Computed values

| Formula | Space group | Case | Method | Remark | VBM depth below vacuum [eV] | measured |
|---|---|---|---|---|---|---|
| Ge5Si | I-4m2, no. 119 | (100) slab, H-capped slab of thickness 8.1 Å | DFT-PBE | - | 4.52 | - |
| In3GaSe4 | Pm | sheet, 1 layer | DFT-HSE06 | doubtful | 6.52 | - |
| HgS3Sb | - | nanosheet | HSE06@PBE | - | 6.80 | - |
| CuPt-ordered Ga0.5Al0.5As | - | (11-20) slab, 12.1 Å thick film | DFT-PBE | - | 5.14 | - |
| BiSbSnTe4 | R3m, no. 160 | nanosheet, 2 monolayers | HSEsol | doubtful | 5.05 | - |
| α-quartz SiO2 | P3221 | (0001) surface, 9.1 Å film | DFT-PBEsol | - | 8.36 | SiO2 (amorphous): ionisation energy = 9.4 eV |
| ordered Sn0.5Si0.5O2 | C2221, no. 20 | (110) slab, 10.2 Å thick film | DFT-PBEsol | - | 8.39 | - |
| ordered BiSbSe0.5Te2.5 | Pm, no. 6 | nanosheet, number of layers: 1 | DFT-HSE06 | doubtful | 5.45 | - |
| 2H-zinc selenide | - | (10-10) slab, 6.9 Å thick film | DFT-PBEsol | - | 5.67 | ZnSe (F-43m): ionisation energy = 6.7 eV (approximate value) |
| Hf2Se6Zr | - | nanosheet | DFT-PBEsol | - | 5.47 | - |
| AgBr2Cu | P3m1, no. 156 | (11-20) slab, 8.3 Å thick film | DFT-PBE | - | 5.29 | - |
| MgS3Zn2 | - | (010) thin film, approx. thickness: 12 Å, orientation: {110} (parent cubic basis), substitution: Te for outermost S | PBE+D3(BJ) | - | 4.51 | - |
| orthorhombic cadmium stannate | - | (010) slab, 14.9 Å thick film | DFT (LDA) | - | 6.25 | - |
| GaS | R3m | sheet, 1 layer | DFT-r2SCAN | - | 6.59 | GaS (P63/mmc): ionisation energy = 6.5 eV (ultraviolet photoemission in ultrahigh vacuum) |
| CoLiOSe | R3m, no. 160 | (11-20) slab, 4.7 Å thick film | DFT-PBEsol | - | 4.35 | - |
| chromium silicon telluride | R-3, no. 148 | nanosheet, 2 monolayers | r2SCAN+rVV10 | - | 5.23 | - |
| B1 potassium fluoride | - | (110) slab, 9.4 Å thick film | PBE+D3(BJ) | - | 5.59 | KF (Fm-3m): ionisation energy = 10.44 eV (photoelectric threshold) |
| InGaSeTe | P3m1 | sheet, 1 layer | PBE+D3 | doubtful | 5.13 | - |
| calcium hydride | Fm-3m, no. 225 | (110) slab, 22.8 Å thick film | DFT-r2SCAN | - | 2.85 | - |
| ZrSeTe | R3m | sheet, 3 layers | DFT-PBE | - | 5.47 | - |
| In3P2As | P3m1 | (11-20) surface, 8.5 Å film | HSE06@PBE | - | 5.50 | - |
| wurtzite CdSe | P63mc | (10-10) surface, 15.2 Å film | DFT-r2SCAN | - | 5.98 | CdSe (wurtzite, P63mc): ionisation energy = 6.5 eV |
| ordered GaTe0.5Se0.5 | P3m1, no. 156 | nanosheet, 2 monolayers | PBE+D3 | doubtful | 5.45 | - |
| 4H-silicon carbide | - | (10-10) slab, H-capped slab of thickness 8.0 Å | DFT-PBE | - | 5.03 | - |